Computed values

Ti3MoN2 (space group Imm2) by PET-MAD-S 1.6 (machine-learned potential) => formation energy -1.2 eV/atom
3R-NbS2 (space group R3m), 2D sheet, number of layers: 2 by DFT-LDA => WF 6.4 eV
Bi1 Sb3 Te6, neutral tellurium vacancy (V_Te) (site 1 of 6) in a sheet, supercell size: 20 atoms by DFT (PBEsol) => height difference Δz between the highest and lowest atoms 7.347 angstrom, mean radial displacement of the defect's first coordination shell (positive outward) -0.087 angstrom, largest displacement of a host atom 0.245 angstrom
InGa2PAs2 (space group Imm2) by PET-OMat-S (machine-learned potential) => formation energy referenced to the Imm2 phases of Ga3PAs2 and In3PAs2 6.273 meV atom⁻¹
Fe6 Mn1 (space group C2/m) by r2SCAN meta-GGA (remark: doubtful: it includes the strain energy of another functional's geometry) => formation energy 0.1 eV/atom
O5 Ta2 (space group Pmmn), (010) facet, 6.5 Å thick by DFT-LDA (remark: doubtful: it includes the strain energy of another functional's geometry) => surface formation energy 1.1 J/m^2
Ba1 O6 Sr1 Ti2 (space group Fm-3m) by DFT-LDA => calculated bandgap 1.8 eV [measured: Ba0.5Sr0.5TiO3 (alloy, Pm-3m): optical gap = 3.96 eV (film)]
SnGe2S5Se, sheet by DFT (PBE) => average distance from each atom to its closest neighbor 2.471 angstrom, height difference Δz between the highest and lowest atoms 2.994 angstrom, lattice parameter a 6.158 angstrom, lattice constant b 10.70 angstrom, average distance from Sn to its 6 nearest neighbors 2.600 angstrom, average distance from Ge to its 6 nearest neighbors 2.470 angstrom
HfZrN (space group Cmmm), (100) surface, 11.2 Å film by AM05 => WF 2.9 eV
D022 VNi3, (100) facet, 7.1 Å thick by DFT (PBE) => surface formation energy 2.6 J/m^2
Ge1 Mo1 Si1 (space group Pmn2_1) by MACE-MPA-0 (machine-learned potential) => atomic volume 15 A^3/atom
B1 VC, sulfur substituting for carbon (S_C), 1 of 16 replaced by WC (remark: doubtful: it includes the strain energy of another functional's geometry) => energy of substitution 0.2 eV
Nb1 Sc1 Si1 (space group Fmmm) by AM05 (remark: doubtful: it includes the strain energy of another functional's geometry) => formation energy -0.7 eV/atom
Cd3Zn2S3TeSe (space group P1) by HSEsol => calculated bandgap 1.8 eV
Bi1 K1 Mg1 (space group P4/nmm), (100) facet, 4.9 Å thick by r2SCAN meta-GGA => ionisation energy 3.1 eV
In1 N3 Zr2 (space group Immm) by PW91 (remark: doubtful: it includes the strain energy of another functional's geometry) => formation energy referenced to the Fm-3m phases of ZrN and InN 168.5 meV atom⁻¹
O4 Ti1 Zr1 (space group C2/m), (100) facet, 18.2 Å thick by DFT (PBEsol) => surface formation energy 0.9 J/m^2
Ag1 Al3 Cu2 (space group C2), (100) facet, 4.5 Å thick by DFT (PBEsol) => surface formation energy 0.8 J/m^2
Lu1 O8 Ta2 Y1 (space group C2), niobium substituting for tantalum (Nb_Ta) (site 1 of 2), 1 of 4 replaced by DFT (PBEsol) => energy of substitution 0.4 eV
Co1 Nb1 O4 (space group C2/m), (001) facet, 12.2 Å thick by DFT (PBEsol) => surface formation energy 1.1 J/m^2
GeSb2Se2Te2 (space group R3m), sheet, 1 layer by DFT-LDA (remark: doubtful) => CBM depth below vacuum 5.6 eV
La1 Te3, antimony substituting for tellurium (Sb_Te) (4-fold site) in a sheet, 1 of 24 replaced by PET-OMat-S (machine-learned potential) (remark: doubtful: a label or description may not fit the structure that was computed) => energy of substitution 0.3 eV
Bi1 Na1 S2 (space group R-3m), (11-20) facet, 8.1 Å thick by PET-OMat-S (machine-learned potential) => surface formation energy 0.3 J/m^2
InGa2As3 (space group Imm2) by DFT (PBE) => atomic volume 26 A^3/atom
bcc In, (110) facet, 5.4 Å thick by DFT (PBE) => surface formation energy 0.3 J/m^2 [measured: In (I4/mmm): mean surface energy = 0.674 J/m² (high temperature, near melting point)]
NaBi, (110) film, about 7 Å thick ({100} on the underlying cubic axes) by WC => calculated bandgap 0.0 eV
Se1 Te1 W1 (space group Pm) by PET-OMat-S+D3(BJ) (machine-learned potential) => atomic volume 23 A^3/atom
Nb3TaAl8 (space group Cm) by r2SCAN meta-GGA => mean density of states in a window of roughly ±0.4 eV centred on EF 0.392 states/eV per atom
Mo (space group Im-3m), (110) surface, 20.1 Å film by r2SCAN meta-GGA => WF 4.6 eV [measured: work function = 4.95 eV ((110) face)]
PbI2, Tl substituting for Pb in a sheet, 1 in 12 by DFT (PBEsol) => lattice parameter a 4.530 angstrom, height difference Δz between the highest and lowest atoms 3.738 angstrom, average of the 6 shortest interatomic distances from the doping site 3.196 angstrom, relative variation of the area per atom -0.409 %
Mg3 O4 Zn1 (space group P3m1), (11-20) facet, 6.6 Å thick by HSE06@PBE => ionisation energy 7.0 eV
Sn4SeSO6 (space group R3m) by MACE-MPA-0 (machine-learned potential) => Voigt–Reuss–Hill shear modulus 35.32 GPa, E_Hill 90.77 GPa, highest Gamma-point phonon wavenumber of the calculated cell 488.5 1/cm, formation energy referenced to the R-3m phases of Sn2SO3 and Sn2SeO3 -2.109 meV atom⁻¹, ν_VRH 0.285, polycrystalline longitudinal sound velocity 4.654 km/s